Computed values

Zn4Mg2SeS4Te in P3, #143
functional: DFT-HSE06
electron band mass: 0.19 m_0

CuCo2Mg3 in Cmmm, #65
functional: DFT-HSE06
bulk modulus B: 93 GPa

Al6TiSc in Fm-3m, #225
functional: PET-OMAD-S (machine-learned potential)
polycrystalline shear modulus in the Voigt-Reuss-Hill approximation: 62.22 GPa
modulus of elasticity (Hill average): 152.4 GPa
highest phonon frequency at q = 0 for the cell used in the calculation: 361.7 1/cm
mixing energy relative to TiAl3 and ScAl3 in the Pm-3m structure: 9.011 meV/atom
ν (Hill average): 0.225
longitudinal acoustic velocity (polycrystalline average): 7.293 km/s

AuRb4Br2Cl in P2/m, #10
functional: DFT-r2SCAN
minimum optical phonon frequency ω_min at the Γ point (imaginary modes negative): 28.68 1/cm
mean electronic dielectric constant ε_∞: 2.638
direction-averaged n(0): 1.624

TaTlKCsSe4 in I222, #23
functional: MACE-MPA-0+D3(BJ) (machine-learned potential)
highest phonon frequency at q = 0 for the cell used in the calculation: 269.1 1/cm
mixing energy relative to K2TlTaSe4 and Cs2TlTaSe4 in the I-42m structure: 4.708 meV/atom

In3Ga2AsBi4 in R3m, #160
functional: DFT-PBEsol
calculated bandgap: 0.00 eV

B2 AlRu, -4.5% strain applied along the [111] axis
functional: rev-vdW-DF2
atomic volume: 13.2 Å³ per atom
lab value: unstrained AlRu (Pm-3m): volume = 13.39 Å³/atom (diffraction)

WSe3 in Pm-3m, #221, +2.4% equibiaxial strain in (001), other strain components zero
functional: SOGGA11
remark: doubtful
minimum optical phonon frequency ω_min at the Γ point (imaginary modes negative): -82.94 1/cm